Calculated properties

Within DFT-PBEsol, EuTiO3 (Pm-3m) is found to have a volume per atom of 11.7 Å3/atom. In experiments on it, the volume is 11.91 Å³/atom (diffraction).

Within DFT-r2SCAN, SrBaHfSnO6 (No. 123) is found to have a volume per atom of 14.0 Å3/atom.

Within DFT-PBE, Ti8CN7 (No. 65) (+1% (001) biaxial strain) is found to have a volume per atom of 9.8 Å3/atom.

CuCrO2 (R-3m) was studied in SevenNet-0 (machine-learned potential) (remark: not the ground state), where its volume per atom equals 11.5 Å3/atom. Experiment gives it a volume of 10.91 Å³/atom (diffraction).

BaFe2HfO6 (No. 123) was studied in MACE-MPA-0 (machine-learned potential), where its volume per atom equals 12.0 Å3/atom.

wurtzite magnesium telluride (No. 186) (+1.5% (10-10) biaxial strain) was studied in DFT-PBE, where its volume per atom equals 35.0 Å3/atom. When unstrained MgTe (P63mc) is measured, the volume is 32.42 Å³/atom (diffraction).

TiPtSi (No. 216) was studied in MACE-MPA-0 (machine-learned potential), where its volume per atom equals 17.1 Å3/atom.

Within Stillinger-Weber (force field), zinc-blende cadmium(II) sulfide (No. 216) (-1% [001] uniaxial strain) is found to have a volume per atom of 24.7 Å3/atom. In experiments on unstrained CdS (F-43m), the volume is 24.81 Å³/atom (diffraction).

orthorhombic NiGe (Pnma) (+1.6% uniaxial strain along [100]) was studied in DFT-PBEsol, where its volume per atom equals 13.2 Å3/atom. Measurements on unstrained NiGe (Pnma) find a volume of 13.40 Å³/atom (diffraction).

Within DFT-PBEsol, gamma-Si3N4 (Fd-3m) (-1.6% biaxial strain in the (001) plane) is found to have a volume per atom of 8.1 Å3/atom. Experiment gives unstrained Si3N4 (P63/m) a volume of 10.40 Å³/atom (295 K, diffraction).

Within AM05, bcc scandium is found to have a volume per atom of 24.0 Å3/atom. As measured, Sc (P63/mmc) has a volume of 24.81 Å³/atom (diffraction).

Within DFT-PBEsol, TiCrB3 (No. 63) is found to have a volume per atom of 8.6 Å3/atom.

Within DFT (LDA), Ga2AlPAs2 (No. 44) is found to have a volume per atom of 21.6 Å3/atom.

ordered In0.5Ga0.5As (No. 8) (-2% (001) biaxial strain) was studied in DFT-PBEsol, where its volume per atom equals 24.7 Å3/atom.

ZrSnS3Te (No. 156) (-0.5% (0001) biaxial strain) was studied in DFT (LDA), where its volume per atom equals 23.3 Å3/atom.

In3GaPAs3 (Pm) was studied in DFT-PBEsol, where its volume per atom equals 26.1 Å3/atom.

Within MACE-MPA-0 (machine-learned potential), Zr3N4 (trizirconium tetranitride) (No. 227) is found to have a volume per atom of 13.8 Å3/atom. Experimentally, Zr3N4 (I-43d) has a volume of 10.94 Å³/atom (diffraction).

Tl2NiFeF7 (Imma) was studied in PBE+U, where its volume per atom equals 15.9 Å3/atom.

Within r2SCAN+D3(BJ), SnPt2S3Se3 (No. 156) (-0.75% [11-20] uniaxial strain) is found to have a volume per atom of 21.2 Å3/atom.

Within AM05, Mg2TiO4 (P4122) (-3% biaxial strain in the (001) plane) is found to have a volume per atom of 10.5 Å3/atom.

Within PET-OMat-S (machine-learned potential), CsBiO3 (No. 221) (-1.6% [001] uniaxial strain) is found to have a volume per atom of 17.1 Å3/atom.

TiNbRu2 (No. 123) was studied in AM05, where its volume per atom equals 14.7 Å3/atom.

Within DFT-PBEsol, TiSi (Cmmm) is found to have a volume per atom of 14.1 Å3/atom.

Cs2AuPBr6 (No. 123) was studied in SevenNet-l3i5 (machine-learned potential), where its volume per atom equals 32.9 Å3/atom.